Simulation summary

BeB2C2 [Pbcn, No. 60] / r²SCAN / bulk modulus: 158 GPa
chalcopyrite ZnSiP2 / r²SCAN / bulk modulus: 94 GPa; vs experiment: bulk modulus = 97.5 GPa (powder)
Cs4Hg3ZnIn2Ga2Te12 [C2/c] / r²SCAN / bulk modulus: 21 GPa
Cs3AlO3 [P21/c] / r²SCAN / bulk modulus: 25 GPa
Ta2NiBe3 [R-3m, No. 166] / r²SCAN / bulk modulus: 189 GPa
Nb2AlC MAX phase [P63/mmc] / r²SCAN / bulk modulus: 185 GPa; vs experiment: bulk modulus = 208 GPa (powder, synchrotron X-ray diffraction in diamond-anvil cell)
ZrNb3O8 [P-4m2, No. 115] / r²SCAN / bulk modulus: 190 GPa
Zn2Sb3As [P41, No. 76] / r²SCAN / bulk modulus: 48 GPa
BiInSe2 [P63/mmc, No. 194] / r²SCAN+rVV10 / bulk modulus: 41 GPa
W2B [I4/mcm, No. 140] / r²SCAN / bulk modulus: 349 GPa
AuSn2 [P-3m1, No. 164] / r²SCAN+rVV10 / bulk modulus: 64 GPa
NiAlO2 [C2/m, No. 12] / r²SCAN / bulk modulus: 181 GPa
CuZn2AlSe4 [I-42m, No. 121] / r²SCAN / bulk modulus: 68 GPa
SrLaTiN3 [C2/c, No. 15] / r²SCAN / bulk modulus: 100 GPa
CsRb3(SeH)2I2 [R3m, No. 160] / r²SCAN+rVV10 / bulk modulus: 12 GPa
Zr3TiNb2N [Fd-3m, No. 227] / r²SCAN / bulk modulus: 139 GPa
Mg3BiN [Pm-3m] / r²SCAN+rVV10 / bulk modulus: 82 GPa
CuCoO2 [C2/m] / r²SCAN+U / bulk modulus: 163 GPa
LiNi2H4 [Cmcm, No. 63] / r²SCAN / bulk modulus: 103 GPa
tetragonal W5Si3 / r²SCAN / bulk modulus: 272 GPa
K4ZrTe4 [P21/c, No. 14] / r²SCAN / bulk modulus: 13 GPa
TaB [Pnma, No. 62] / r²SCAN / bulk modulus: 301 GPa; vs experiment: TaB (Cmcm): bulk modulus = 302 GPa (compression measurement)
HfZr5N8 [Cm] / r²SCAN / bulk modulus: 237 GPa
Cu4Zn [I4/m, No. 87] / r²SCAN / bulk modulus: 152 GPa